| compound | symmetry | case | method | result | expt. |
|---|---|---|---|---|---|
| Cd2HgS3 | P3m1 | - | GGA-PBE | a-axis lattice constant 4.213 Å; cell length c 10.30 Å; mass per unit volume 5.469 g/cm3; mean nearest-neighbour (NN) spacing 2.575 Å; minimum distance from Cd to its nearest neighbors 2.571 Å; longest Cd bond length in the first coordination shell 2.574 Å | - |
| ordered W0.5Mo0.5N | P6_3/mmc | - | GGA-PBE | a-axis lattice constant 2.864 Å; cell length c 11.48 Å; mass per unit volume 12.54 g/cm3; mean nearest-neighbour (NN) spacing 2.168 Å | - |
| YLuSi2O7 | C2 | -0.75% equibiaxial strain in (001) | GGA-PBE | a-axis lattice constant 6.792 Å; lattice parameter b 8.888 Å; cell length c 4.802 Å; mass per unit volume 5.057 g/cm3; mean nearest-neighbour (NN) spacing 1.747 Å; minimum distance from Si to its nearest neighbors 1.638 Å | - |
| hexagonal MnCoGe | - | +0.8% equibiaxial strain in (0001) | GGA-PBE | a-axis lattice constant 4.113 Å; cell length c 5.102 Å; mass per unit volume 8.287 g/cm3; mean nearest-neighbour (NN) spacing 2.433 Å; minimum distance from Mn to its nearest neighbors 2.551 Å; longest Mn bond length in the first coordination shell 2.695 Å | MnCoGe (hexagonal Ni2In-type, P63/mmc): a = 4.087, c = 5.316 Å (X-ray diffraction) |
| Zr2TiPdSi4 | Pm | -2.4% equibiaxial strain in (010) | r²SCAN | a-axis lattice constant 4.916 Å; lattice parameter b 3.775 Å; cell length c 7.037 Å; mass per unit volume 5.711 g/cm3; mean nearest-neighbour (NN) spacing 2.490 Å; minimum distance from Zr to its nearest neighbors 2.608 Å | - |
| Sr2ZrNbO6 | P4/mmm | at 2 GPa | GGA-PBE | a-axis lattice constant 4.099 Å; cell length c 8.216 Å; mass per unit volume 5.478 g/cm3; mean nearest-neighbour (NN) spacing 2.207 Å; minimum distance from Sr to its nearest neighbors 2.891 Å; longest Sr bond length in the first coordination shell 2.912 Å | - |
| PbSn | R-3m | -1.5% equibiaxial strain in (10-10) | GGA-PBE | a-axis lattice constant 3.547 Å; cell length c 17.04 Å; mass per unit volume 8.977 g/cm3; mean nearest-neighbour (NN) spacing 3.422 Å; minimum distance from Sn to its nearest neighbors 3.422 Å; longest Sn bond length in the first coordination shell 3.547 Å | - |
| InAlO3 | R32 | under uniaxial strain of +3% in the [1-100] direction | GGA-PBEsol | a-axis lattice constant 5.294 Å; cell length c 13.52 Å; mass per unit volume 5.888 g/cm3; mean nearest-neighbour (NN) spacing 1.966 Å; minimum distance from O to its nearest neighbors 1.905 Å; longest O bond length in the first coordination shell 2.102 Å | - |